DFT results

A neutral O vacancy (V(O)) in rhombohedral Cu3 Li4 Ni3 O16 Te2 (space group R32, No. 155) was studied in r2SCAN, where its change in total supercell magnetisation on introducing a vacancy equals -2.02 Bohr magnetons.
Within LDA, the (114) surface of ScRh4In3 (space group I4/mmm) is found to have an E_vac − E_F of 4.73 eV.
Within r2SCAN, monoclinic Ni7 Ti3 (space group C2/m, No. 12) is found to have a ΔH_f of -0.41 eV/atom.
monoclinic La1 P2 Pd3 (space group C2/m, No. 12) was studied in r2SCAN, where its degree of elongation of the equilibrium particle shape equals 1.02, its equilibrium morphology flatness equals 1.029, its proportion of the equilibrium particle surface occupied by the dominant facet type equals 41 %, its Wulff-shape surface energy Σγ_hkl A_hkl/ΣA_hkl equals 1.06 J/m², its energy of formation of a 5 nm nanocrystal equals -0.847 eV/atom and its sphericity of the Wulff shape equals 0.91.
Within r2SCAN, Sr2AlO4 (space group I4/mmm) is found to have a shear modulus of 64 GPa and a modulus of elasticity of 164 GPa.
triclinic Au1 Gd3 O6 (space group P-1, No. 2) was studied in r2SCAN, where its volume per atom equals 14.1 Å^3/atom. Measurements on it find a volume of 14.15 Å³/atom (diffraction).
Within r2SCAN, the hexagonal La1 Pd5 (20-21) surface (space group P6/mmm, No. 191) is found to have a surface formation energy of 1.43 J/m².
Within r2SCAN+rVV10, the monoclinic Hg3 Se2 Te1 (101) surface (space group Cc, No. 9) is found to have a surface formation energy of 0.29 J/m².
Within r2SCAN, cubic As3 Ga4 N1 (space group P-43m, No. 215) is found to have a magnetic moment per atom of 0.00 Bohr magnetons per atom.
Within r2SCAN, the cubic K1 O6 Sr1 Tb1 W1 (100) surface (space group F-43m, No. 216) is found to have a surface formation energy of 1.07 J/m².
Within r2SCAN, the orthorhombic Cu2 Mg1 Se4 Si1 (120) surface (space group Pmn2₁, No. 31) is found to have a surface formation energy of 0.26 J/m².
Within RPBE, the L1₁-ordered PtCu (01-12) surface (remark: on (01−12), next to Cu and Pt) is found to have a dissociation barrier of adsorbed O₂ (RPBE) of 0.53 eV, a DFT-RPBE O₂ dissociation barrier starting from the gas-phase molecule of 0.06 eV, a RPBE energy of O₂ fragments coadsorbed on neighboring sites of -1.31 eV and a RPBE energy of the O₂ dissociation transition state relative to the gas-phase molecule and clean surface of 0.059 eV.
The (102) surface of LaCoAl4 (space group Pmma) (no spin) was studied in r2SCAN, where its E_vac − E_F equals 3.62 eV.
monoclinic O5 Y2 Zr1 (space group P2₁/c, No. 14) was studied in r2SCAN, where its electronic dielectric permittivity ε_el (r2SCAN meta-GGA) equals 4.21.
Within r2SCAN, against HSE06's band edges, O in an interstitial position (Oᵢ) in rhombohedral ordered Ga₀.₅Al₀.₅As₀.₅P₀.₅ (space group R3m, No. 160) is found to have an acceptor ionization energy ΔE_A from the valence band edge of 1.34 eV and a depth of the defect's deepest level from the nearer band edge of 0.75 eV.
the triclinic Ag16 Ge7 O24 P1 (111) surface (space group P1, No. 1) was studied in r2SCAN, where its surface formation energy equals 0.67 J/m².